{"formula": "W", "sg": "Cccm", "xc": "PET-OMat-S (machine-learned potential)", "mean atomic volume [Å³ per atom]": 16.6, "expt.": "W (Im-3m): volume = 15.85 Å³/atom (diffraction)"}